DFT-r2SCAN predicts that ordered Ba0.375Sr0.625TiO3 (P4/mmm) (biaxially strained by -1.5% in the (110) plane) has a lattice strain Δd/d0 of the (110) planes of 0.925 %.
DFT-PBEsol predicts that NaH6PO6 (P212121) (under 5 GPa) (remark: without LO-TO splitting) has an ω_max(Γ) of 3505 cm^-1.
MACE-MPA-0 (machine-learned potential) gives AlFeRu2 (Fm-3m) (remark: not the ground state) a lowest optical-branch frequency at the BZ center (negative for an imaginary mode) of 175.9 cm^-1.
PET-OMat-S (machine-learned potential) predicts that Mg2ScAl (I4/mmm) has a single-crystal elastic constant C44 of 46.48 GPa, a Poisson's ratio (Hill) of 0.240, a longitudinal wave velocity of the polycrystalline aggregate of 6.371 km/s, a transverse acoustic velocity vT in polycrystalline form of 3.724 km/s and a Debye temperature ΘD from the average sound velocity of 445.8 K.
MS0 predicts that C5H12N2S (P21/c) (under 0.5 GPa) has a mh* (harmonic average over directions) of 3.326 mₑ.
DFT-r2SCAN gives calcium peroxide (I4/mmm) (under 8 GPa) a V/N of 11.2 Å³/atom.
r2SCAN+rVV10 gives Ga2Ru4MnMg (P4/mmm) (under 5 GPa) a DOS within ~0.2 eV of EF of 0.692 states/eV per atom, a spin polarisation of the electronic states near the Fermi level of 27.56 % and a highest spin magnetic moment among all atomic sites of 3.028 μB.
r2SCAN+rVV10 gives TaHfSi (P-62m) a DOS within ~0.2 eV of EF of 0.849 states/eV per atom.
DFT-r2SCAN predicts that ordered SnSi2.5Ge0.5C3 (R3m) (under 2.5 GPa) has a V/N of 12.9 Å³/atom.
DFT-r2SCAN gives ordered CaBiO2I0.25Br0.75 (Cm) (-1.5% biaxial (010) strain at constant perpendicular cell length) a me* of 0.63 mₑ.
MACE-MPA-0 (machine-learned potential) gives digallium pentatelluride (C2/m) (remark: doubtful: it relaxed to a cell whose proportions differ from the given one's by over 8%) an isotropic shear modulus μ (Hill approximation) of 9.41 GPa, an E_VRH of 25.45 GPa, a Poisson's ratio (Hill) of 0.352, a longitudinal wave velocity of the polycrystalline aggregate of 2.681 km/s, a transverse acoustic velocity vT in polycrystalline form of 1.280 km/s and a Debye temperature ΘD from the average sound velocity of 134.9 K.
In the lab, unstrained SiC (α, wurtzite, P63mc) shows an electron mass of 0.6 m_e. DFT-PBEsol gives 21H-silicon carbide (biaxially strained by +2% in the (0001) plane) a me* of 0.45 mₑ.
DFT-PBEsol gives Zn2Ir2La (I4/mmm) a V/N of 18.5 Å³/atom.
DFT (LDA) gives strontium hexafluorozirconate (Fm-3m) (remark: doubtful: it includes the strain energy of another functional's geometry) a ΔHf of -4.10 eV atom⁻¹.
DD-r2SCANH predicts that CdI3 (C2) (biaxially strained by +2.4% in the (100) plane) has a computed bandgap of 3.57 eV.
PET-OMat-S (machine-learned potential) predicts that Ga2MnMo3C2 (P3m1) has a bulk modulus B of 163 GPa.
PBEsol+D3(BJ) predicts that Zn3PbS2Se2 (Cmm2) (remark: doubtful: it relaxed to a cell whose proportions differ from the given one's by over 8%) has a computed minimum direct band gap of 1.635 eV.
DFT-r2SCAN gives Ni2CrCd5O8 (P4/mmm) a ρ of 7.433 g/cm^3, a mean nearest-neighbour (NN) spacing of 2.145 Å, a lattice parameter a of 4.422 Å, a unit-cell edge length c of 9.817 Å and a ⟨dNN⟩ (Cd site, 6-fold coordination) of 2.342 Å.
Measurements on MgGeO3 (phase not stated) find a formation enthalpy of -1208.3 kJ/mol, or -2.5046 eV/atom (298 K). r2SCAN+D3(BJ) gives MgGeO3 (P21/m) a ΔHf of -2.37 eV atom⁻¹.
PET-MAD-S 1.6 (machine-learned potential) predicts that La2C2P4ClF (Pm) (remark: doubtful: it relaxed to a cell whose proportions differ from the given one's by over 8%) has a bulk modulus B of 44 GPa.
rVV10 gives Sn3CuO4 (I4mm) (remark: not the ground state) a V/N of 18.1 Å³/atom.
DFT (LDA) predicts that ZrTi3Bi2P2 (P3m1) has a V/N of 18.5 Å³/atom.
DFT-r2SCAN predicts that Al2CdSiO6 (R3) has a me* of 0.39 mₑ.
vdW-DF3-opt1 predicts that Mg4HgSe5 (R-3m) (remark: doubtful: the gap is so narrow that the bands may be inverted) has a me* of 0.28 mₑ.
DFT-r2SCAN predicts that ordered NiZr0.5Ti0.5 (C2/m) has a V/N of 15.1 Å³/atom.
DFT-r2SCAN predicts that YLi2SbS4 (I-4m2) has a ΔHf of -1.45 eV atom⁻¹.
DFT-HSE06 gives AlCoIrMn (P4222) (remark: doubtful: it includes the strain energy of another functional's geometry) a ΔHf of -0.60 eV atom⁻¹.
rVV10 predicts that Hf4NbN4 (I4/m) has a DOS within ~0.2 eV of EF of 0.329 states/eV per atom.
r2SCAN+rVV10 predicts that C18H16Cl2N4O2Te2 (P-1) has a mh* (harmonic average over directions) of 2.076 mₑ.
DFT-PBEsol gives Ir3Ca2As4 (P4mm) (+1.5% uniaxial strain parallel to [001]) (remark: doubtful) a DOS within ~0.2 eV of EF of 0.413 states/eV per atom.
DFT-r2SCAN predicts that W3N (P6322) has a DOS within ~0.2 eV of EF of 0.482 states/eV per atom.
Measurements on unstrained C34H16 (P21/c) find a volume of 9.23 Å³/atom (100 K, diffraction). r2SCAN+D3(BJ) predicts that C34H16 (P21/c) (-2.25% biaxial strain in the (001) plane) has a V/N of 8.9 Å³/atom.